DFT results

Heusler MnCo2Si in Fm-3m by r2SCAN+SOC -> net magnetic moment μ 1.2 μ_B/atom [experiment: saturation moment per atom 1.25 μB (L2_1 Heusler)]
α-PbO2-type tin dioxide in Pbcn by r2SCAN -> unit-cell edge length a 4.732 Å, b lattice parameter 5.744 Å, c 5.238 Å, crystal density 7.031 g/cm^3, mean nearest-neighbour distance 2.035 Å, min. Sn–1NN distance 2.035 Å [experiment: a = 4.714, b = 5.727, c = 5.214 Å (powder, X-ray diffraction, on the paper's own axes); SnO2 (P42/mnm): density 7 g/cm³ (288 to 298 K)]